Ge3N4 (P31c), +4.5% biaxial strain in the (0001) plane by DFT-LDA => cell volume per atom 13.1 A^3/atom
tetragonal ZnMnF4 (P4/mmm) by CHGNet 0.3.0 (machine-learned potential) => cell volume per atom 11.5 A^3/atom
In2Ga3AlN6 (Cm), -1.5% biaxial strain in the (001) plane by GFN1-xTB (tight binding) => cell volume per atom 13.9 A^3/atom
trigonal lanthanum silver oxysulfide (P3m1), +3.6% [1-100] uniaxial strain by GGA-PBEsol => cell volume per atom 21.5 A^3/atom [measured: unstrained LaAgOS (P4/nmm): volume 18.53 Å³/atom (diffraction)]
monoclinic GeSi3O8 (C2), -0.5% [010] uniaxial strain by PET-MAD-S 1.6 (machine-learned potential) => cell volume per atom 14.3 A^3/atom
hexagonal molybdenum phosphide (P-6m2), at a pressure of 10 GPa by MS2 => cell volume per atom 13.8 A^3/atom [measured: MoP (P-6m2) at ambient pressure: volume 14.35 Å³/atom (diffraction)]
trigonal gallium oxide (P-3m1) by GGA-PBE => cell volume per atom 11.7 A^3/atom [measured: Ga2O3 (C2/m): volume 10.44 Å³/atom (273 K, diffraction)]
hexagonal diamond tin (P63/mmc) by GGA-PBEsol => cell volume per atom 34.8 A^3/atom [measured: Sn (I41/amd): volume 27.05 Å³/atom (diffraction)]
cubic copper(II) sulfide (F-43m) by DFT-LDA => cell volume per atom 16.4 A^3/atom [measured: CuS (P63/mmc): volume 17.04 Å³/atom (diffraction)]
KO (P-62m) by PET-OMat-S (machine-learned potential) => cell volume per atom 18.9 A^3/atom [measured: KO (Cmce): volume 19.10 Å³/atom (diffraction)]
In2Ga3AlP6 (Cm), at 3 GPa by r²SCAN => cell volume per atom 19.6 A^3/atom
Sc2B3N5 (C2) by DFT-LDA => cell volume per atom 8.4 A^3/atom
PbSrTi2O6 (P4/mmm) by GGA-PBE => cell volume per atom 12.4 A^3/atom
MnS (P63/mmc), at 2 GPa by PET-OMat-S (machine-learned potential) (remark: doubtful: it relaxed to a cell whose proportions differ from the given one's by over 8%) => cell volume per atom 14.5 A^3/atom [measured: MnS (F-43m) at ambient pressure: volume 21.95 Å³/atom (diffraction)]
wurtzite magnesium oxide (P63mc) by r²SCAN => cell volume per atom 11.8 A^3/atom [measured: MgO (Fm-3m): volume 9.35 Å³/atom (300 K, diffraction)]
VTaC2 (R-3m), +1.5% uniaxial strain along [0001] by GGA-PBE => cell volume per atom 10.3 A^3/atom
orthorhombic chromium ferrite (Imma) by r²SCAN => cell volume per atom 10.4 A^3/atom
CuAu-ordered InGaSb2, -1.6% [100] uniaxial strain by GGA-PBEsol => cell volume per atom 31.3 A^3/atom
trigonal Ta5MoC3N3 (P3m1), +2% [11-20] uniaxial strain by DFT-LDA => cell volume per atom 10.5 A^3/atom
triclinic Ga4PAsSb2 (P1), P1 atomic arrangement with 54% mixed pairs by DFT-LDA => cell volume per atom 24.1 A^3/atom
monoclinic ZrTiNb4N6 (C2), at a pressure of 3 GPa by GGA-PBEsol => cell volume per atom 10.4 A^3/atom
orthorhombic Al4PAs2Sb (Amm2) by PBE+D3(BJ) => cell volume per atom 23.6 A^3/atom
trigonal PbSiGe2 (P3m1) by MACE-MPA-0 (machine-learned potential) => cell volume per atom 26.6 A^3/atom
tetragonal sodium disilicate (P4/mmm) by GGA-PBEsol => cell volume per atom 9.7 A^3/atom [measured: Na2Si2O5 (P21/c): volume 13.09 Å³/atom (diffraction)]
trigonal Ge2As2Te5 (P-3m1), -1% [11-20] uniaxial strain by rev-vdW-DF2 => cell volume per atom 27.5 A^3/atom
trigonal WMo2N3 (P-3m1) by GGA-PBEsol => cell volume per atom 9.9 A^3/atom
zinc-blende gallium nitride (F-43m), +0.5% [111] uniaxial strain by MACE-MPA-0 (machine-learned potential) => cell volume per atom 11.7 A^3/atom [measured: unstrained GaN (P63mc): volume 11.52 Å³/atom (diffraction)]
cubic barium calcium tungstate (Fm-3m) by GGA-PBEsol => cell volume per atom 14.8 A^3/atom [measured: Ba2CaWO6 (I4/m): volume 14.81 Å³/atom (diffraction)]
orthorhombic InAl5P2As4 (Pmm2) by GGA-PBEsol => cell volume per atom 22.9 A^3/atom
orthorhombic Ag5CuIn2 (Pmm2) by GGA-PBE => cell volume per atom 18.3 A^3/atom
double perovskite La2CrFeO6 (R-3), -3% [0001] uniaxial strain by MACE-MPA-0 (machine-learned potential) (remark: not the ground state) => cell volume per atom 12.2 A^3/atom
rhombohedral KSbN2O8 (R-3), +1.5% (0001) biaxial strain by PET-OMat-S (machine-learned potential) => cell volume per atom 12.5 A^3/atom